Simulation summary

Calculations on Cu₂S (space group P2₁) with DFT (r2SCAN) yield a volume of 16.4 Å³ per atom. As measured, Cu2S (P43212) has a volume of 15.02 Å³/atom (diffraction).

Calculations on MnS₈Y₆ (space group Fm3̄m) with DFT (r2SCAN) yield a volume of 22.1 Å³ per atom.

Calculations on Ca₂FP (space group Pmmn) with DFT (r2SCAN) yield a volume of 21.2 Å³ per atom.

Calculations on Br₂CCaEuN₂ (space group Cm) with DFT (r2SCAN) yield a volume of 21.3 Å³ per atom.

With DFT (r2SCAN), we obtain for K₃O₈RbS₂ (space group P3̄m1) a volume of 17.4 Å³ per atom.

With r²SCAN+U, we obtain for Am2TiO3 (space group Immm) a volume of 14.8 Å³ per atom.

With DFT (r2SCAN), we obtain for Cl₆NY₃ (space group P1̄) a volume of 23.7 Å³ per atom.

With DFT (r2SCAN), we obtain for Sc3Sb2S (space group P-3m1) a volume of 22.7 Å³ per atom.

Calculations on CoCr₂V₃ (space group P4/mmm) with DFT (r2SCAN) yield a volume of 12.3 Å³ per atom.

With r²SCAN+rVV10, we obtain for C₁₂H₁₃N₇O₃ (space group P1̄) a volume of 8.9 Å³ per atom.

With DFT (r2SCAN), we obtain for Ni3Pt5 (space group Cmmm) a volume of 13.8 Å³ per atom.

Calculations on Ta8W2Mo (space group C2/m) with DFT (r2SCAN) yield a volume of 17.4 Å³ per atom.

Calculations on Ag₄GaMg₃ (space group Immm) with DFT (r2SCAN) yield a volume of 17.8 Å³ per atom.

With r²SCAN+rVV10, we obtain for KNdCdCl6 (space group P-31c) a volume of 30.5 Å³ per atom.

Calculations on As₂NSSr₆ (space group P2₁/c) with r²SCAN+rVV10 yield a volume of 29.1 Å³ per atom.

Calculations on La6AgAl5 (space group Cmmm) with DFT (r2SCAN) yield a volume of 28.0 Å³ per atom.

With DFT (r2SCAN), we obtain for Ga₄LaMn (space group Pmma) a volume of 19.1 Å³ per atom.

With DFT (r2SCAN), we obtain for Bi₂MoTi₆ (space group P6̄2m) a volume of 19.1 Å³ per atom.

With r²SCAN+rVV10, we obtain for C2H7ClN4O4S (space group P-1) a volume of 10.2 Å³ per atom. In experiments on it, the volume is 11.04 Å³/atom (295 K, diffraction).

Calculations on LaMgPd₄Sn₂ (space group R3̄m) with DFT (r2SCAN) yield a volume of 19.6 Å³ per atom.

Calculations on Al₂Ir₃Ta (space group P4/mmm) with DFT (r2SCAN) yield a volume of 14.2 Å³ per atom.

Calculations on FeTe₂ (space group C2/m) with DFT (r2SCAN) yield a volume of 25.4 Å³ per atom. In experiments on FeTe2 (Pnnm), the volume is 21.44 Å³/atom (diffraction).

With DFT (r2SCAN), we obtain for Na₃O₈P₂Y (space group C2/m) a volume of 12.4 Å³ per atom.

Calculations on Au₄LaY (space group P4/mmm) with DFT (r2SCAN) yield a volume of 22.4 Å³ per atom.